First-principles data

Q: What does PET-OMAD-S (machine-learned potential) give for tetragonal molybdenum monoarsenide [I41md, No. 109]?
A: The Hill-averaged shear modulus G_H is 68.76 GPa, the E_Hill is 184.0 GPa, the elastic stiffness constant C11 is 272.7 GPa, the elastic stiffness constant C12 is 177.5 GPa, the elastic stiffness constant C13 is 145.4 GPa and the elastic stiffness constant C33 is 236.1 GPa.

Q: What does PET-MAD-S 1.6 (machine-learned potential) give for InGa4AsSb4 [R3m] (remark: without LO-TO splitting)?
A: The highest-frequency Γ mode without LO–TO splitting is 251 1/cm.

Task: estimate the PBE result for monoclinic Zn2PbBi [Pm, No. 6].
Answer: formation energy from the elements 0.10 eV/atom

Q: What does PBE give for orthorhombic AuNi2Sn [Amm2, No. 38]?
A: The volume is 15.3 A^3/atom.

Task: estimate the PBEsol result for D03 triiron silicide.
Answer: formation energy from the elements -0.39 eV/atom
When it is measured, the formation enthalpy is -103 kJ/mol, or -0.267 eV per atom (at 298 K, by metal solution calorimetry).

Task: estimate the rSCAN result for rhombohedral PbGeSTe [R3m, No. 160].
Answer: calculated E_g 0.67 eV

Task: estimate the MACE-MPA-0 (machine-learned potential) result for Sn2GeSi [P-4m2] (-1% biaxial strain in the (001) plane).
Answer: lowest zone-center optical phonon frequency (negative if imaginary) 66.94 1/cm

Q: What does PBEsol give for cubic strontium difluoride?
A: The a-axis lattice constant is 5.768 Å, the density is 4.349 g/cc, the ⟨d_NN⟩ is 2.497 Å, the smallest first-neighbour distance of fluorine is 2.497 Å and the distance from fluorine to the furthest atom in its first coordination sphere is 2.497 Å.
When SrF2 (Fm-3m) is measured, a = 5.8 Å and the density is 4.24 g/cm³ (293 K).

Q: What does vdW-DF-C09 give for orthorhombic hafnium titanate [Pmn21, No. 31] (at 4 GPa)?
A: The calculated E_g is 2.11 eV.
As measured, HfTiO4 (orthorhombic, Pbcn) has an optical gap of 3.42 eV (film, as deposited, indirect allowed transition, XPS Hf:Ti 0.48:0.52, optical absorption).

Q: What does PBEsol give for orthorhombic indium orthoniobate [Cmmm, No. 65] (+2% biaxial strain in the (001) plane, other dimensions held)?
A: The ⟨d_NN⟩ is 2.023 Å, the smallest first-neighbour distance of niobium is 1.984 Å and the distance from niobium to the furthest atom in its first coordination sphere is 2.019 Å.

Task: estimate the PBE result for B1 common salt.
Answer: volume 23.1 A^3/atom
Experimentally, NaCl (Fm-3m) has a volume of 22.43 Å³/atom (298 K, diffraction).

Q: What does revPBE give for Pd2Co3 [R-3m]?
A: The mean density of states in a window of roughly ±0.2 eV centred on E_F is 0.938 states/eV per atom, the spin polarization near E_F is -67.91 % and the max. atomic spin moment m_s is 1.980 μB.

Q: What does PW91 give for InAl3C3 [P-6m2] (+1% uniaxial strain along [0001], other dimensions held)?
A: The mean density of states in a window of roughly ±0.2 eV centred on E_F is 0.264 states/eV per atom.

Q: What does PBE+D4 give for rhombohedral MgZn4S5 [R3m, No. 160] (+1.5% biaxial strain in the (0001) plane)?
A: The calculated E_g is 2.00 eV.

Q: What does MACE-MPA-0 (machine-learned potential) give for tetragonal Fe2PtPd9 [P4/mmm, No. 123]?
A: The volume is 15.0 A^3/atom.

Q: What does PW91 give for orthorhombic Ta2TiIrO8 [Imm2, No. 44]?
A: The mean density of states in a window of roughly ±0.4 eV centred on E_F is 0.199 states/eV per atom.